C16H4Cl4N4 [P-1] was studied in r2SCAN+rVV10, where its harmonic average of the effective mass of holes over crystal directions equals 1.200 mₑ.

Within vdW-DF2, triclinic C10H18Br2N4S2Sn [P-1] (-1.2% uniaxial strain along [010]) (remark: doubtful: the cell's symmetry or starting geometry may have kept it from a lower structure) is found to have a conduction-band effective mass of 3.70 mₑ.

Within r2SCAN+D3(BJ), beta-O [R-3m] (+2% biaxial strain in the (0001) plane, other dimensions held) (remark: doubtful: two programs disagree under rVV10) is found to have a harmonic average of the effective mass of holes over crystal directions of 4.977 mₑ.

trigonal C5NbSi3Ti [P3m1] (-0.5% uniaxial strain along [0001]) was studied in CHGNet 0.3.0 (machine-learned potential), where its energy difference ΔE with respect to the unstrained lattice equals 0.198 meV per atom and its tension-positive uniaxial stress equals -1.006 GPa.

rhombohedral FeMnO14Sb3Y3 [R-3m] was studied in PBEsol+DMFT, where its largest long-lived d-shell local moment in the paramagnetic state equals 4.829 μ_B and its highest instantaneous on-site magnetic moment of the d electrons equals 4.846 μ_B.

tetragonal Ca2HfO4 [I4/mmm] was studied in PBEsol, where its harmonic average of the effective mass of holes over crystal directions equals 1.361 mₑ.

Within HSE06, triclinic C6H12O6Re2S2 [P-1] (at 8 GPa) is found to have a calculated energy band gap of 2.16 eV.

Within PBEsol, monoclinic C2Si7Sn [Cm] (+0.8% biaxial strain in the (001) plane) is found to have an electronic density of states near the Fermi level (within about 0.2 eV) of 0.060 states/eV per atom, an energy difference ΔE with respect to the unstrained lattice of 1.427 meV per atom and a mean in-plane stress (negative in compression) of 1.725 GPa.

tetragonal Ga3LaNi [I4mm] (+0.75% uniaxial strain along [001]) was studied in PBEsol, where its cell volume per atom equals 18.3 Å³ per atom.

orthorhombic CoNiZnZr [F222] (-3% biaxial strain in the (110) plane) was studied in r2SCAN, where its longest Co bond length in the first coordination shell equals 2.599 Å and its strain along the (110) plane normal equals 4.628 %.

Experimentally, NiO (Fm-3m) has a volume of 9.12 Å³/atom (diffraction). Within rigid-ion Morse (force field), rhombohedral NiO [R-3m] is found to have a cell volume per atom of 9.2 Å³ per atom.

Within r2SCAN, orthorhombic Ca2GeNb2Sn [Cmcm] (+0.5% uniaxial strain along [010]) is found to have a longest Sn bond length in the first coordination shell of 3.387 Å and an average Poisson strain of -0.098 %.

tetragonal Al2As5Ga3 [I-4m2] was studied in r2SCAN, where its conduction-band effective mass equals 0.10 mₑ.

rhombohedral AgCl6Mo [R-3] (+1% uniaxial strain along [1-100]) was studied in r2SCAN, where its electronic density of states near the Fermi level (within about 0.2 eV) equals 0.506 states/eV per atom, its spin polarisation in the vicinity of the Fermi level equals 100 %, its maximum site-projected spin moment equals 0.883 μ_B, its energy difference ΔE with respect to the unstrained lattice equals 0.080 meV per atom and its tension-positive uniaxial stress equals 0.199 GPa.

hexagonal Hf4MoN3 [P63/mmc] was studied in MACE-MPA-0 (machine-learned potential) (remark: without LO-TO splitting), where its highest Γ-point phonon frequency equals 468 1/cm.

anosovite-type N5Ta3 was studied in HSE12s, where its calculated energy band gap equals 2.29 eV.